According to PET-OMAD-S (machine-learned potential), Zr2Ga3Al3 (space group I-4m2) (-0.8% biaxial strain in the (001) plane) has a mean atomic volume of 16.5 A^3/atom.

At the EAM (force field) level, WRe7 (space group Pmmm) shows a mean atomic volume of 14.9 A^3/atom.

At the CHGNet 0.3.0 (machine-learned potential) level, 4H-silicon carbide (+0.75% biaxial strain in the (0001) plane) shows a mean atomic volume of 10.6 A^3/atom. Measurements on unstrained SiC (R3m) find a volume of 10.33 Å³/atom (diffraction).

At the PBE level, HfTiS4 (space group P-4m2) (at 16 GPa) shows a mean atomic volume of 17.1 A^3/atom.

At the PBEsol level, TiO2(B) (space group C2/m) (+0.75% biaxial strain in the (100) plane) shows a mean atomic volume of 11.9 A^3/atom. Experimentally, unstrained TiO2 (P42/mnm) has a volume of 10.41 Å³/atom (diffraction).

At the SevenNet-l3i5 (machine-learned potential) level, CoZnOTe (space group R3m) (+0.5% biaxial strain in the (0001) plane) shows a mean atomic volume of 16.3 A^3/atom.

According to PBE, GaAl2PAs2 (space group P3m1) (+2.25% biaxial strain in the (0001) plane) has a mean atomic volume of 23.5 A^3/atom.

At the PBEsol level, CoAgSi2 (space group Pmn21) shows a mean atomic volume of 14.5 A^3/atom.

According to MS2, wurtzite CuI (space group P63mc) has a mean atomic volume of 26.8 A^3/atom. In the lab, it shows a volume of 28.51 Å³/atom (diffraction).

According to PBEsol, MnCo2 (space group P-3m1) (+2% uniaxial strain along [1-100]) has a mean atomic volume of 10.2 A^3/atom.

At the PET-OMat-S (machine-learned potential) level, ordered In0.25Ga0.25Al0.5Sb (space group Cm) (-0.5% uniaxial strain along [001]) shows a mean atomic volume of 31.6 A^3/atom.

According to r2SCAN, Zr10AlIn6Sn (space group P-31m) has a mean atomic volume of 22.2 A^3/atom.